Calculated properties

WSTe [P3m1] by r2SCAN+rVV10 => average volume per atom 21.5 Å³ per atom
AgPt3 [Pmmm] by DFT-r2SCAN => average volume per atom 15.7 Å³ per atom; vs measured: AgPt3 (Pm-3m): volume 14.83 Å³/atom (diffraction)
CdHg2Te3 [I-4m2] by SOGGA => average volume per atom 34.0 Å³ per atom
Ir2CuAl4 [R-3m] by r2SCAN+rVV10+SOC => average volume per atom 14.5 Å³ per atom
Ag2ZnSiS2TeSe [Cm] by DFT-r2SCAN => average volume per atom 23.7 Å³ per atom
Mg4CuGa [I422], (100) in-plane biaxial strain of +1.5% by r2SCAN+SOC => average volume per atom 19.0 Å³ per atom
Zr4Pd4LiAg3 [Imm2] by DFT-r2SCAN => average volume per atom 17.8 Å³ per atom
BaSrAgZn [R3m] by SevenNet-l3i5 (machine-learned potential) => average volume per atom 38.5 Å³ per atom
ScLa2Zn3 [P4/mmm] by DFT-HSE06 => average volume per atom 24.0 Å³ per atom
GaBNAs [Pmc21] by DFT-r2SCAN => average volume per atom 12.7 Å³ per atom
AlB4N3P2 [R3m], (0001) in-plane biaxial strain of -3% by DFT-r2SCAN => average volume per atom 8.7 Å³ per atom
Mg4SiGeO8 [P3m1] by DFT (LDA) => average volume per atom 10.5 Å³ per atom
ordered Sn0.125Ge0.125Si0.75 [Pmm2], external pressure of 2 GPa by MS2 => average volume per atom 21.5 Å³ per atom
YTi2Rh3 [P4/mmm] by DFT-PBEsol => average volume per atom 16.1 Å³ per atom
CsYHgBr6 [P312] by PET-OMAD-S+D3(BJ) (machine-learned potential) (remark: doubtful: it relaxed to a cell whose proportions differ from the given one's by over 8%) => average volume per atom 36.0 Å³ per atom
zinc telluride [C2/m] by PET-OMat-S+D3(BJ) (machine-learned potential) => average volume per atom 27.0 Å³ per atom; vs measured: ZnTe (F-43m): volume 28.22 Å³/atom (diffraction)
ordered In0.6Al0.4P0.2As0.8 [R3m] by DFT-PBEsol => average volume per atom 25.5 Å³ per atom
TaVSn [Imma] by DFT-PBEsol => average volume per atom 17.1 Å³ per atom
K3In2I5 [C2/m] by N12 => average volume per atom 44.1 Å³ per atom
gallium monophosphide [I4/m], external pressure of 1 GPa by DFT-HSE06 => average volume per atom 18.2 Å³ per atom; vs measured: GaP (F-43m) at ambient pressure: volume 20.24 Å³/atom (diffraction)
Au2CdSiTe4 [I-42m] by DFT-PBEsol => average volume per atom 30.2 Å³ per atom
Hg2Zn4S5Se [R3m] by CAM-B3LYP => average volume per atom 22.5 Å³ per atom
TiRuSi [I4mm] by r2SCAN+D3(BJ)-ATM => average volume per atom 13.7 Å³ per atom; vs measured: TiRuSi (Ima2): volume 14.16 Å³/atom (diffraction)
Ag3VTe4 [P-43m], (110) in-plane biaxial strain of -1% by DFT-PBEsol => average volume per atom 30.6 Å³ per atom